PBE run on AlLuO3 (P3m1) (remark: without LO-TO splitting) finished: highest zone-center phonon = 767 cm⁻¹
PBEsol run on NiAs-type PtBi (remark: without LO-TO splitting) finished: highest zone-center phonon = 172 cm⁻¹
GFN1-xTB (tight binding) run on B2NAs (P-4m2), +0.5% biaxial strain in the (110) plane (remark: without LO-TO splitting) finished: highest zone-center phonon = 846 cm⁻¹
PET-OMat-S (machine-learned potential) run on 3C-SiC (F-43m) (remark: without LO-TO splitting) finished: highest zone-center phonon = 777 cm⁻¹; vs experimental value: highest zone-centre phonon = 797.5 cm⁻¹ (3C (zinc blende), 292 K, FTIR reflectance)
PET-OMat-S (machine-learned potential) run on Fe2CoSi (P4/mmm) (remark: without LO-TO splitting) finished: highest zone-center phonon = 349 cm⁻¹
rigid-ion Morse (force field) run on ordered Sr0.5Ca0.5SnO3 (P4/mmm) (remark: without LO-TO splitting) finished: highest zone-center phonon = 836 cm⁻¹
PBE run on LaPb2TaO6 (Amm2) (remark: without LO-TO splitting) finished: highest zone-center phonon = 810 cm⁻¹
PBEsol run on ordered In0.5Al0.5P (P3m1), +2% biaxial strain in the (11-20) plane (remark: without LO-TO splitting) finished: highest zone-center phonon = 392 cm⁻¹
PBEsol run on zincblende Si0.5Ge0.5 (F-43m), +1.5% biaxial strain in the (001) plane, other dimensions held (remark: without LO-TO splitting) finished: highest zone-center phonon = 395 cm⁻¹; vs experimental value: Si0.5Ge0.5 (diamond-type random alloy, Fd-3m): highest zone-centre phonon = 490 cm⁻¹ (film, 300 K, Raman scattering)
PBEsol run on SrHfO3 (Imma), +0.5% uniaxial strain along [100] (remark: without LO-TO splitting) finished: highest zone-center phonon = 817 cm⁻¹
PET-OMat-S (machine-learned potential) run on Ga2AlAs3 (Imm2), +1.6% biaxial strain in the (001) plane, other dimensions held (remark: without LO-TO splitting) finished: highest zone-center phonon = 332 cm⁻¹
PBE run on ordered SnZr0.5Ti0.5O3 (P4mm) (remark: without LO-TO splitting) finished: highest zone-center phonon = 828 cm⁻¹
r²SCAN run on CuBiCl4 (Cmmm) (remark: without LO-TO splitting) finished: highest zone-center phonon = 278 cm⁻¹
PBEsol run on In2MoO6 (P-31m) (remark: without LO-TO splitting) finished: highest zone-center phonon = 783 cm⁻¹
r²SCAN run on Y2ScAlO6 (P-6m2) (remark: without LO-TO splitting) finished: highest zone-center phonon = 848 cm⁻¹
SevenNet-0 (machine-learned potential) run on HfSi2C3 (P3m1) (remark: without LO-TO splitting) finished: highest zone-center phonon = 835 cm⁻¹
PBE run on Ta3Mo3N4 (P4mm), +1% uniaxial strain along [110], other dimensions held (remark: without LO-TO splitting) finished: highest zone-center phonon = 587 cm⁻¹
SevenNet-0 (machine-learned potential) run on VZn2Ge (P4/mmm) (remark: doubtful: it relaxed to a cell whose proportions differ from the given one's by over 8%; without LO-TO splitting) finished: highest zone-center phonon = 254 cm⁻¹
revPBE run on SiTi (Fm-3m) (remark: without LO-TO splitting) finished: highest zone-center phonon = 385 cm⁻¹
r²SCAN run on LiNbO3-type MgSiO3, -2.4% uniaxial strain along [1-100] (remark: without LO-TO splitting) finished: highest zone-center phonon = 873 cm⁻¹; vs experimental value: unstrained MgSiO3 (R-3): highest zone-centre phonon = 802 cm⁻¹ (powder, 293 K, Raman spectroscopy)
PBEsol run on GeSi2S6 (C222) (remark: without LO-TO splitting) finished: highest zone-center phonon = 562 cm⁻¹
EAM (force field) run on CoNiCu (I4mm) (remark: without LO-TO splitting) finished: highest zone-center phonon = 270 cm⁻¹
LDA run on CuAu-ordered GaAlN2 (P-4m2) (remark: without LO-TO splitting) finished: highest zone-center phonon = 704 cm⁻¹
PBEsol run on BaTiO2S (Pmm2), -2.4% biaxial strain in the (010) plane, other dimensions held (remark: without LO-TO splitting) finished: highest zone-center phonon = 759 cm⁻¹
PBE+D3 run on ordered Cd0.5Zn0.5S (P3m1) (remark: without LO-TO splitting) finished: highest zone-center phonon = 330 cm⁻¹
SevenNet-0 (machine-learned potential) run on ordered Ge1.5Si1.5N4 (R-3m) (remark: without LO-TO splitting) finished: highest zone-center phonon = 900 cm⁻¹
vdW-DF-cx run on BN (P63/mmc), +2% biaxial strain in the (0001) plane, other dimensions held (remark: without LO-TO splitting) finished: highest zone-center phonon = 1242 cm⁻¹; vs experimental value: unstrained BN (hexagonal, AA' stacking, P63/mmc): highest zone-centre phonon = 1367 cm⁻¹ (infrared spectroscopy)
MACE-MPA-0 (machine-learned potential) run on YAuOTe (P3m1) (remark: without LO-TO splitting) finished: highest zone-center phonon = 336 cm⁻¹
MACE-MPA-0 (machine-learned potential) run on NaMnVF6 (P42nm) (remark: without LO-TO splitting) finished: highest zone-center phonon = 534 cm⁻¹
PBE run on zincite (ZnO), +1% uniaxial strain along [0001], other dimensions held (remark: without LO-TO splitting) finished: highest zone-center phonon = 504 cm⁻¹; vs experimental value: unstrained ZnO (P63mc): highest zone-centre phonon = 551.7 cm⁻¹ (single crystal, 10 K, inelastic neutron scattering)
PBEsol run on GaAl2As3 (P3m1) (remark: without LO-TO splitting) finished: highest zone-center phonon = 379 cm⁻¹
r²SCAN run on ZrN (P63/mmc), -1.5% biaxial strain in the (0001) plane (remark: without LO-TO splitting) finished: highest zone-center phonon = 623 cm⁻¹